DFT results

crystal  symmetry  case  method  remark  result  measured
Ti<sub>3</sub>Nb<sub>2</sub>CN<sub>4</sub>  I4mm  neutral niobium monovacancy (V<sub>Nb</sub>) (next to 4 C and 2 N), relative to the pure elements, supercell of 50 atoms  DFT-r2SCAN  -  energy of formation 2.87 eV  -
Nb2Se  C2/m  -  DFT-PBEsol  -  mean atomic volume 18.2 A^3/atom  volume 18.51 Å³/atom (diffraction)
AuSn<sub>4</sub>Sb<sub>2</sub>  C2/m  -  DFT-r2SCAN  -  E<sub>f</sub> 0.05 eV/atom  -
Hf<sub>2</sub>PtS<sub>3</sub>Se<sub>3</sub>  -  two-dimensional structure  TM  -  EA 4.70 eV  -
Ti2Ru3Ni2Al3  P4mm  -  PET-OMat-S (machine-learned potential)  -  mean atomic volume 13.5 A^3/atom  -
KCu<sub>2</sub>TaSe<sub>4</sub>  Pm  neutral copper-on-tantalum antisite (Cu<sub>Ta</sub>), supercell size: 32 atoms  DFT-r2SCAN  -  theoretical largest spacing between adjacent energy levels near the Fermi level 1.589 eV; theoretical ε(lowest unoccupied) − ε(highest occupied) 0.080 eV  -
kesterite Cu<sub>2</sub>ZnSnS<sub>4</sub>  -  -  DFT-HSE06  -  theoretical largest spacing between adjacent energy levels near the Fermi level 1.430 eV; theoretical ε(lowest unoccupied) − ε(highest occupied) 1.430 eV  -
SrAg<sub>2</sub>GeS<sub>4</sub>  I222  (001) surface plane, 3.8 Å thick film  HISS+SOC  -  theoretical band-gap energy 3.34 eV  bulk SrAg2GeS4 (tetragonal Ag2BaGeS4 type, I-42m): band gap 1.73 eV (powder, diffuse reflectance)
Zn3Se2S  I-4m2  -  Stillinger-Weber (force field)  -  bulk modulus B<sub>0</sub> 76 GPa  -
Zr<sub>3</sub>VTe<sub>8</sub>  R-3m  two-dimensional structure, 1L  PBEsol+DMFT  -  theoretical band-gap energy 0.00 eV  -
TaNbMo<sub>2</sub>  Cmm2  (010) surface plane, 11.4 Å thick film  HSE12s+SOC  -  DOS within ~0.2 eV of E<sub>F</sub> 0.721 states/eV per atom  -
NaLi<sub>2</sub>CrO<sub>4</sub>  I-42m  -  r2SCAN0  doubtful  theoretical largest spacing between adjacent energy levels near the Fermi level 3.298 eV  -
La<sub>2</sub>Au<sub>2</sub>CuPt<sub>3</sub>  Cm  -  DFT-r2SCAN  -  DOS within ~0.4 eV of E<sub>F</sub> 0.368 states/eV per atom; ΔE<sub>mix</sub> vs. Cmcm LaAuCu<sub>2</sub> and Cmcm LaAuPt<sub>2</sub> -66.42 meV atom⁻¹  -
NbW<sub>3</sub>Al<sub>2</sub>N<sub>6</sub>  R3  carbon substitutional on nitrogen (C<sub>N</sub>) (site 3 of 4), doped with 16.7% carbon  DFT (LDA)  -  DOS within ~0.4 eV of E<sub>F</sub> 0.386 states/eV per atom  -
HfZrSi<sub>2</sub>Se<sub>8</sub>  I-4  -  PET-OMat-S (machine-learned potential)  -  VRH shear modulus G 26.14 GPa; Young's modulus (Voigt–Reuss–Hill average) 70.46 GPa; highest phonon frequency at q = 0 for the cell used in the calculation 345.1 1/cm; ΔE<sub>mix</sub> vs. I41/a ZrSiSe<sub>4</sub> and I41/a HfSiSe<sub>4</sub> -0.026 meV atom⁻¹; Poisson's ratio (Voigt–Reuss–Hill average) 0.348; aggregate compressional wave velocity V<sub>P</sub> 4.360 km/s  -
MnFePtNi  Imm2  -  DFT-PBEsol  -  lattice parameter a 3.614 angstrom; length of lattice vector b 3.664 angstrom; unit-cell parameter c 7.294 angstrom  -
SnPbTi<sub>2</sub>O<sub>6</sub>  I4mm  -  DFT-HSE06  -  theoretical band-gap energy 2.40 eV  -
Hf<sub>3</sub>BSe<sub>3</sub>  P2<sub>1</sub>/m  (010) surface plane, 5.3 Å thick film  DFT-HSE06  doubtful: it includes the strain energy of another functional's geometry  surface energy per unit area 1.69 J/m²  -
NaBiHf<sub>2</sub>O<sub>6</sub>  C2/m  lutetium substitutional on hafnium (Lu<sub>Hf</sub>), substituted fraction x = 1/6  DFT-HSE06  -  theoretical largest spacing between adjacent energy levels near the Fermi level 2.891 eV; theoretical ε(lowest unoccupied) − ε(highest occupied) 1.153 eV; net spin magnetization integrated over the cell 1 Bohr magnetons; largest on-site spin moment 0.302 Bohr magnetons  -
Ta2Mo  P4/mmm  -  DFT-r2SCAN  -  bulk modulus B<sub>0</sub> 225 GPa  -
SrZnGa<sub>2</sub>  Cmcm  -  r2SCAN+D3(BJ)  -  mean atomic volume 20.7 A^3/atom  -
VNiGe  Pnma  -  WC  doubtful: it includes the strain energy of another functional's geometry  E<sub>f</sub> -0.38 eV/atom  -
Cs<sub>2</sub>Pt<sub>3</sub>Te<sub>4</sub>  Fmmm  -  SOGGA  -  hole effective mass (harmonic mean over directions) 0.876 mₑ  -
Mn<sub>5</sub>Ir  P-62m  (10-10) surface plane, 15.1 Å thick film  DFT-r2SCAN  -  work function Φ 4.39 eV  -